Nb6Fe7 mu phase was studied in SevenNet-l3i5 (machine-learned potential), where its cell volume per atom equals 14.2 Å³ per atom.
Cu2InGaO4 [P2/m, No. 10] was studied in PBE+U, where its electron band mass equals 0.41 m₀.
Within HSE06 hybrid DFT, PbSn4Se5 [I4/mmm, No. 139] (remark: doubtful: the gap is so narrow that the bands may be crossed or inverted) is found to have a computed minimum direct energy gap of 0.136 eV.
Ge2SbInTe5 [P3m1, No. 156] (+2.4% biaxial strain in the (0001) plane) was studied in r2SCAN meta-GGA, where its density of states within about 0.4 eV of the Fermi energy equals 0.222 states/eV per atom.
silver metagermanate [Cmc21, No. 36] was studied in PBE+D3(BJ), where its cell volume per atom equals 14.4 Å³ per atom.
La2NiZrO6 [P4/mmm, No. 123] was studied in DFT (PBEsol), where its magnetization M equals 0.05 μB/atom.
Within DFT (PBEsol), a 2D sheet of HfTiS6 (remark: doubtful) is found to have an ionization potential (IP) of 5.75 eV.
Within DFT (PBEsol), HfMo3N4 [C2/m] (+3.6% uniaxial strain along [100]) is found to have a cell volume per atom of 10.4 Å³ per atom.
PtNiGeSi [Pm, No. 6] (+2.4% biaxial strain in the (001) plane) was studied in SCAN, where its density of states within about 0.2 eV of the Fermi energy equals 0.317 states/eV per atom.
Within DFT (PBE), TaNbCo6Al4 [Pmm2, No. 25] is found to have a magnetization M of 0.33 μB/atom.
InAl2P3 [P3m1, No. 156] was studied in DFT (PBEsol), where its G_Hill equals 40.34 GPa, its isotropic Young's modulus in the Voigt–Reuss–Hill (VRH) scheme equals 103.5 GPa, its elastic tensor component C11 equals 140.6 GPa, its elastic tensor component C12 equals 52.35 GPa and its elastic tensor component C13 equals 43.94 GPa.
GaAl2N2As [Imm2] was studied in DFT-LDA, where its density of states within about 0.2 eV of the Fermi energy equals 0.136 states/eV per atom.
Within PET-OMAD-S (machine-learned potential), Ga8PAs6Sb [Pmm2, No. 25] (+2% biaxial strain in the (001) plane) is found to have an E(ε) − E(0) of 5.396 meV per atom and an average of the two in-plane principal stresses (tension taken as positive) of 1.827 GPa.
When TiO2 (anatase, I41/amd) is measured, the electron mass is 1 m_e (approximate). Within DFT (PBEsol), titanium dioxide [Fd-3m, No. 227] is found to have an electron band mass of 0.92 m₀.
zinc-blende gallium arsenide (+6.75% shear strain between [110] and [001]) was studied in MACE-MPA-0 (machine-learned potential), where its E(ε) − E(0) equals 15.33 meV per atom and its stress in shear equals 3.061 GPa.
Experiment gives BN (hexagonal (h-BN), P63/mmc) a smallest direct gap of 6.4 eV (film, 300 K, photocurrent spectroscopy). w-boron nitride [P63mc, No. 186] was studied in GW (G0W0 from PBE), where its computed minimum direct energy gap equals 10.33 eV.